rock-salt barium telluride | PET-OMat-S+D3(BJ) (machine-learned potential) | polycrystalline longitudinal sound velocity: 3.222 km/s | transverse wave speed c<sub>T</sub> in a polycrystalline solid: 1.819 km/s | elastic Debye temperature θ<sub>D</sub>: 172.2 K
antiperovskite Sc3InB (Pm-3m), at 6 GPa | AM05 | density of electronic states g(E) within roughly 0.2 eV on either side of the Fermi level: 1.096 states/eV per atom
NbO<sub>8</sub>Ti<sub>3</sub> (#21) | GGA-PBE | max. atomic spin moment m<sub>s</sub>: 0.160 μB
CuAg3O2 (R-3m) | GGA-PBE | lattice parameter along the a axis: 6.998 angstrom | lattice constant c: 7.305 angstrom | volumetric mass density: 6.740 g/cm^3 | mean nearest-neighbor separation: 1.965 angstrom
indium monotelluride (#194) | PBEsol+D3(BJ) | mean atomic volume: 33.1 A^3/atom; vs experimental value: InTe (Fm-3m): volume 29.22 Å³/atom (diffraction)
SeSnTeZn (#187) | r2SCAN+D3(BJ) | electron effective mass: 0.21 m0
Bi2Se2Te, sheet, +1.5% biaxial strain in its plane | HSE06@PBE | calculated band gap: 1.49 eV
GeSn (#216) | PET-MAD-S 1.6 (machine-learned potential) (remark: without LO-TO splitting) | highest optical phonon frequency at Γ: 227 cm^-1
CaCdSn<sub>2</sub> (#123) | PET-OMat-S (machine-learned potential) | lowest zone-center optical phonon frequency (negative if imaginary): 47.66 cm^-1
CdGa<sub>2</sub>GeN<sub>4</sub> (#82), -1.5% (001) biaxial strain | WC (remark: doubtful) | hole effective mass (harmonic mean over directions): 0.312 m0
LaY2ScO6 (R3), -2% uniaxial strain along [11-20] | GGA-PBE | strain energy per atom: 3.187 meV atom⁻¹ | uniaxial stress σ (positive in tension): -3.399 GPa
Al2PAs (P-4m2) | SevenNet-0 (machine-learned potential) | mean atomic volume: 22.1 A^3/atom
6H-zinc sulfide (#186), +1.6% biaxial (0001) strain at constant perpendicular cell length | HSE06@PBE | calculated band gap: 3.23 eV; vs experimental value: unstrained ZnS (6H, P63mc): band gap 3.84 eV
AsClCuSc, freestanding sheet | LDA (remark: doubtful) | work function φ: 3.89 eV
AgCu<sub>3</sub>Ni<sub>2</sub>Sn<sub>2</sub> (#25), +1.5% strain applied along the [100] axis | r²SCAN | mean atomic volume: 14.3 A^3/atom
ilmenite-type zinc metagermanate | GGA-PBE | calculated band gap: 2.43 eV
SSeZn<sub>2</sub> (#156), under 1 GPa | LDA | lowest zone-center optical phonon frequency (negative if imaginary): 31.44 cm^-1
zinc-blende cadmium telluride (#216) | GGA-PBE | lattice parameter along the a axis: 6.619 angstrom | volumetric mass density: 5.497 g/cm^3 | mean nearest-neighbor separation: 2.866 angstrom; vs experimental value: a = 6.481 Å (cubic), density 5.87 g/cm³ (zincblende)
cadmium metastannate (#155) | PBE0@PBE | calculated band gap: 2.72 eV; vs experimental value: CdSnO3 (Pnma): band gap 3.0 eV (powder)
As<sub>3</sub>Ga<sub>4</sub>P (#160), -1.5% strain applied along the [0001] axis | GGA-PBE | mean transverse normal strain: 0.269 %
rhombohedral SbI3 (R-3), +3% biaxial strain in the (0001) plane, other dimensions held | PBE+D3(BJ) | lowest zone-center optical phonon frequency (negative if imaginary): 33.94 cm^-1 | orientationally averaged electronic relative permittivity ε<sub>r</sub>,∞: 6.967 | n<sub>∞</sub> (orientational average): 2.639; vs experimental value: unstrained SbI3 (R-3): electronic permittivity 5.3 (in the basal plane), refractive index 2.78 (at 589 nm, 298 K)
S<sub>4</sub>WZr (#187) | PBE+D3(BJ) | mean atomic volume: 19.3 A^3/atom
lead metaniobate (#146) | GGA-PBEsol (remark: doubtful) | electron effective mass: 5.51 m0
Eu<sub>2</sub>Li<sub>2</sub>Sn (#43) | PBE+U | max. atomic spin moment m<sub>s</sub>: 6.880 μB